PET-OMAD-S (machine-learned potential) predicts that BaH2 in Pnma, #62 has a cell volume per atom of 17.7 A^3/atom. In experiments on it, the volume is 18.54 Å³/atom (diffraction).
SevenNet-0 (machine-learned potential) predicts that BaTiTe3 in P6_3/mmc, #194 has a cell volume per atom of 32.1 A^3/atom.
MACE-MPA-0 (machine-learned potential) gives CuAl7 in C2/m, #12 (at 1.5 GPa) a cell volume per atom of 15.5 A^3/atom.
PET-OMat-S (machine-learned potential) gives RuNiAl2 in Pmmm, #47 (P4/mmm-ordered, unlike-pair fraction 33%) a cell volume per atom of 12.9 A^3/atom.
r²SCAN predicts that In3SbP2 in I-4m2, #119 ((110) biaxial strain, ε = -0.5%) has a cell volume per atom of 28.6 A^3/atom.
GGA-PBE gives C15 NbCr2 in Fd-3m, #227 ((001) biaxial strain, ε = +1%) a cell volume per atom of 14.0 A^3/atom. In experiments on unstrained NbCr2 (Fd-3m), the volume is 14.13 Å³/atom (diffraction).
GGA-PBEsol predicts that Sn2GeSi3N8 in Pm, #6 ((001) biaxial strain, ε = -2%) has a cell volume per atom of 12.2 A^3/atom.
PET-OMat-S (machine-learned potential) gives SrHfZn6Ge3 in P-6, #174 ((0001) biaxial strain, ε = +1.6%) a cell volume per atom of 18.8 A^3/atom.
GGA-PBEsol predicts that MoCrGe2S2 in P2/m, #10 ((001) biaxial strain, ε = -3%) has a cell volume per atom of 16.6 A^3/atom.
MACE-MPA-0+D3(BJ) (machine-learned potential) gives Hf2SnSiO8 in I-4m2, #119 a cell volume per atom of 12.1 A^3/atom.
RPBE gives La2AgZnSb4 in P-4m2, #115 ((001) biaxial strain, ε = -1%) a cell volume per atom of 27.6 A^3/atom.
rev-vdW-DF2 predicts that CuFeI4 in Cm (-3% biaxial strain in the (001) plane) has a cell volume per atom of 28.9 A^3/atom.
AM05 gives VWN2 in Imm2, #44 a cell volume per atom of 9.2 A^3/atom.
MACE-MPA-0 (machine-learned potential) predicts that In4As3P in P-43m, #215 has a cell volume per atom of 28.9 A^3/atom.
vdW-DF gives CdHgI4 in P-4m2 a cell volume per atom of 46.6 A^3/atom.
PBE+D4 predicts that Cd3S2Se in C2, #5 has a cell volume per atom of 22.0 A^3/atom.
SevenNet-l3i5 (machine-learned potential) gives ScY2Al2N5 in R3m, #160 a cell volume per atom of 14.4 A^3/atom.
GFN1-xTB (tight binding) predicts that rutile (TiO2) ((001) biaxial strain, ε = -2%) has a cell volume per atom of 9.0 A^3/atom. Experimentally, unstrained TiO2 (P42/mnm) has a volume of 10.39 Å³/atom (diffraction).
rev-vdW-DF2 gives InBNAs in P3m1, #156 a cell volume per atom of 14.9 A^3/atom.
GGA-PBE predicts that Pb2HfTiO6 in P4mm, #99 ((001) biaxial strain, ε = +1%) has a cell volume per atom of 13.9 A^3/atom.
PET-OMat-S+D3(BJ) (machine-learned potential) predicts that vacancy-ordered double perovskite Rb2SnBr6 has a cell volume per atom of 34.1 A^3/atom.
PET-OMat-S (machine-learned potential) predicts that CaMgH4 in P21/m (-0.75% biaxial strain in the (010) plane) has a cell volume per atom of 10.6 A^3/atom.
GGA-PBE predicts that NaLaBiI in P4/mmm, #123 has a cell volume per atom of 36.2 A^3/atom.
PET-OMAD-S (machine-learned potential) predicts that Hf2TiN3 in C2/m, #12 (ε_[001] = +3.6%, uniaxial) has a cell volume per atom of 10.9 A^3/atom.
PET-OMat-S (machine-learned potential) gives KAg2PS4 in I-42m, #121 a cell volume per atom of 23.4 A^3/atom. In the lab, it shows a volume of 22.56 Å³/atom (diffraction).
GGA-PBEsol gives AgGaV2O6 in P4/mmm, #123 a cell volume per atom of 10.5 A^3/atom.
r²SCAN+SOC predicts that PtPdSi in P-62m, #189 has a cell volume per atom of 14.4 A^3/atom.
GGA-PBE gives InCu7O4 in C2/m, #12 (ε_[001] = +1%, uniaxial) a cell volume per atom of 14.7 A^3/atom.
DFT-LDA predicts that Li2AsTaO6 in R3 has a cell volume per atom of 10.0 A^3/atom.
GGA-PBE predicts that Al3As2Sb in I-4m2, #119 has a cell volume per atom of 25.6 A^3/atom.
r²SCAN predicts that TaNbC2 in R-3m, #166 has a cell volume per atom of 11.2 A^3/atom.
PET-MAD-S 1.6 (machine-learned potential) predicts that V3B4 in Immm, #71 has a cell volume per atom of 8.4 A^3/atom. In experiments on it, the volume is 8.52 Å³/atom (diffraction).